{"formula": "orthorhombic Ca4Sn3O10", "sg": "Cmce", "xc": "r2SCANh", "V/N [Å³/atom]": 13.5}
{"formula": "cubic MoRu4Ga3", "sg": "Im-3m", "xc": "r2SCAN", "V/N [Å³/atom]": 13.8}
{"formula": "B3 magnesium telluride", "lab value": "MgTe (P63mc): volume 33.00 Å³/atom (diffraction)", "xc": "r2SCAN+rVV10", "V/N [Å³/atom]": 33.4}
{"formula": "orthorhombic MnRhGe", "sg": "Ima2", "lab value": "volume 14.71 Å³/atom (diffraction)", "xc": "r2SCAN", "V/N [Å³/atom]": 14.7}
{"formula": "rhombohedral In2TeS2", "sg": "R3m", "xc": "r2SCAN+rVV10", "V/N [Å³/atom]": 27.2}
{"formula": "orthorhombic BaPt5Ge2", "sg": "Immm", "xc": "r2SCAN", "V/N [Å³/atom]": 18.4}
{"formula": "rhombohedral KSrBr3", "sg": "R-3", "xc": "r2SCAN+rVV10", "V/N [Å³/atom]": 38.2}
{"formula": "monoclinic Sr2NdRuO6", "sg": "Pc", "xc": "r2SCAN", "V/N [Å³/atom]": 14.3}
{"formula": "monoclinic strontium hydroxide fluoride (Sr(OH)F)", "sg": "P2_1/m", "xc": "r2SCAN", "V/N [Å³/atom]": 13.7}
{"formula": "triclinic Ni6O7", "sg": "P-1", "xc": "HSE06", "V/N [Å³/atom]": 9.5}
{"formula": "cubic Ta3Co3C", "sg": "Fd-3m", "xc": "PBEsol", "V/N [Å³/atom]": 12.5}
{"formula": "orthorhombic Mn2CoGe", "sg": "Imm2", "xc": "r2SCAN", "V/N [Å³/atom]": 13.1}
{"formula": "rhombohedral lithium metaantimonate (LiSbO3)", "sg": "R-3", "lab value": "LiSbO3 (Pnna): volume 10.78 Å³/atom (diffraction)", "xc": "r2SCAN", "V/N [Å³/atom]": 11.3}
{"formula": "InGaSeS", "sg": "P-3m1", "xc": "HSE06", "V/N [Å³/atom]": 28.3}
{"formula": "tetragonal Ag2HgGeSe4", "sg": "I-4", "xc": "r2SCAN+rVV10", "V/N [Å³/atom]": 26.2}
{"formula": "Ruddlesden-Popper Sr2TiO4", "sg": "I4/mmm", "lab value": "volume 13.58 Å³/atom (diffraction)", "xc": "r2SCAN0", "V/N [Å³/atom]": 13.4}